DFT results

Measurements on unstrained BiVO4 (I41/amd) find a volume of 14.63 Å³/atom (diffraction). At the DFT-PBEsol level, tetragonal zircon bismuth orthovanadate (biaxial ε_∥ = +1.6%, (001) plane) shows a volume of 15 Å³ per atom.
At the BEEF-vdW level, cubic TiPd2In in Fm-3m shows a volume of 17 Å³ per atom.